Computed values

Crystal & Symmetry & System & experiment & Functional & Remark & Result \\
\hline
ordered AlTa$_{0.25}$Nb$_{0.75}$O$_{4}$ & #71 & - & - & MACE-MPA-0 (machine-learned potential) & - & bulk elastic modulus 198 GPa \\
ordered Sn$_{0.5}$Ge$_{0.5}$Te$_{0.5}$Se$_{0.5}$ & - & freestanding sheet & - & r²SCAN+rVV10 & - & computed bandgap energy 1.1 eV \\
ordered Zn$_{0.5}$Hg$_{0.5}$S$_{0.5}$Te$_{0.5}$ & #160 & (11-20) face, 8.6-Å-thick slab & - & PBE+D3 & - & computed direct band gap 1.369 eV \\
SnAgLiSbAs & #25 & - & - & PBE+D3 & - & mean atomic volume 25 A^3/atom \\
CuAu-type In$_{0.5}$Ga$_{0.5}$P & - & - & - & PBE & - & bulk elastic modulus 67 GPa \\
gamma-MoC & P-6m2 & (11-20) surface, 8.7 Å film & - & PBE & - & electronic density of states near the Fermi level (within about 0.2 eV) 0.446 states/eV per atom \\
HgTe & F-43m & (110) surface, 14.0 Å film & HgTe (F-43m): ionisation energy = 5.5 eV (photoelectric threshold) & PBEsol & - & ionisation energy 4.8 eV \\
MoHfN$_{2}$ & #187 & - & - & PBEsol & - & mean atomic volume 12 A^3/atom \\
NiRuGeSi & #4 & - & - & PBEsol & - & enthalpy of formation -0.5 eV/atom \\
niobium diselenide & - & phosphorus on the selenium site in a sheet, +0.5% in-plane biaxial strain, 4.17% P doping & - & PBEsol & - & vertical distance between the top and bottom atoms 3.400 Å; doped-site bond distance d$_{avg}$, averaged over the 3 nearest neighbours 2.411 Å; areal strain based on area per atom 0.000 % \\
CrB-type strontium monosilicide & - & (0 0 1) face, 12.2-Å-thick slab & - & SevenNet-l3i5 (machine-learned potential) & - & surface energy per unit area 0.6 J m-2 \\
GST124 & #160 & neutral antimony vacancy (site 2 of 2), pure-element reservoirs, 28-atom supercell & - & TPSS & doubtful: it includes the strain energy of another functional's geometry & E$_{form}$ 0.7 eV \\
ordered CdSe$_{0.5}$Te$_{0.5}$ & #156 & (11-20) face, 8.9-Å-thick slab & - & PBE & doubtful: it includes the strain energy of another functional's geometry & surface energy per unit area 0.2 J m-2 \\
AlGaInAs$_{3}$ & #44 & - & - & PBEsol & - & harmonic average of the effective mass of holes over crystal directions 0.086 m_e \\
KCsHCl & #99 & neutral hydrogen vacancy, pure-element reservoirs, 32-atom supercell & - & r2SCAN & - & E$_{form}$ 0.8 eV \\
Al$_{4}$Ag$_{3}$ & #139 & neutral nitrogen at an interstitial site, supercell of 35 atoms & - & PBEsol & - & electronic density of states near the Fermi level (within about 0.4 eV) 0.336 states/eV per atom \\
orthorhombic zinc silicon nitride & #33 & (1 0 0) face, 7.9-Å-thick slab & - & PBE+D3(BJ) & - & E$_{vac}$ − E$_{CBM}$ 3.6 eV \\
ordered W$_{0.25}$Mo$_{0.75}$S$_{2}$ & #25 & neutral molybdenum vacancy (site 2 of 3), pure-element reservoirs, 24-atom supercell & - & MACE-MPA-0+D3(BJ) (machine-learned potential) & - & E$_{form}$ 5.2 eV \\
AlGaGeO$_{5}$ & #7 & cadmium on the gallium site (6-fold site), site fraction 1/4 & - & PBE & doubtful & total magnetic moment per cell 0.500 μB; max. atomic spin moment m$_{s}$ 0.115 μB \\
GaTe & - & neutral Ga vacancy (site 3 of 3) in a sheet, 36-atom cell & - & PBEsol & - & vertical distance between the top and bottom atoms 5.299 Å; average outward displacement of the defect's nearest neighbors -0.247 Å; largest displacement magnitude among host-lattice atoms 0.834 Å \\
chalcopyrite MgSiAs2 & I-42d & - & optical gap = 1.83 eV (at an unstated temperature) & PBE & - & computed bandgap energy 1.2 eV \\
rhombohedral indium(III) oxide & - & - & volume = 12.61 Å³/atom (diffraction) & PBE & - & mean atomic volume 13 A^3/atom \\
WTiGe$_{2}$Si$_{2}$ & #22 & (1 1 0) face, 8.2-Å-thick slab & - & r2SCAN & - & electronic density of states near the Fermi level (within about 0.2 eV) 0.523 states/eV per atom \\
Hf3ZrO8 & P-4m2 & Ta substituting for Hf (site 1 of 2), 16.7% Ta & - & r2SCAN & - & a-axis lattice constant 3.576 Å; unit cell dimension c 10.34 Å; doped-site bond distance d$_{avg}$, averaged over the 4 nearest neighbours 1.992 Å; relative change in volume per atom -0.108 % \\
WTaN$_{2}$ & #25 & fluorine on the nitrogen site (next to 4 Ta and 2 W), with 12.5% fluorine & - & PBEsol & - & a-axis lattice constant 2.886 Å; b 2.909 Å; unit cell dimension c 5.048 Å; relative change in volume per atom 2.550 % \\
ScBSO$_{2}$ & #9 & - & - & PBE & doubtful: the cell and its end members may not have kept one structure & enthalpy of mixing ΔH$_{mix}$ from the R-3c end members ScBO$_{3}$ and ScBS$_{3}$ 39.33 meV atom⁻¹ \\
Ti$_{2}$CO & #166 & (10-10) face, 3.5-Å-thick slab & - & PBEsol & - & electron work function 3.1 eV \\
ordered Ta$_{0.25}$Nb$_{0.75}$S$_{2}$ & #65 & (1 0 0) face, 12.7-Å-thick slab & - & WC & doubtful: it includes the strain energy of another functional's geometry & surface energy per unit area 0.5 J m-2 \\
1T-SnSe2 & P-3m1 & I substituting for Se, 1 in 18 & - & PBE+D3(BJ) & - & a-axis lattice constant 3.867 Å; unit cell dimension c 6.033 Å; doped-site bond distance d$_{avg}$, averaged over the 3 nearest neighbours 3.037 Å; relative change in volume per atom 2.020 % \\
GeSi$_{2}$O$_{6}$ & #5 & neutral silicon vacancy, pure-element reservoirs, 36-atom supercell & - & SevenNet-l3i5 (machine-learned potential) & - & E$_{form}$ 15.2 eV \\
Ge$_{5}$Si$_{7}$ & #156 & - & - & PBE & - & computed widest gap in the density of states around E$_{F}$ 0.416 eV; computed highest occupied to lowest unoccupied eigenvalue gap 0.416 eV \\
Li3YBi2 & P-3m1 & (10-10) surface, 16.1 Å film & - & PBEsol & doubtful & electronic density of states near the Fermi level (within about 0.2 eV) 0.110 states/eV per atom \\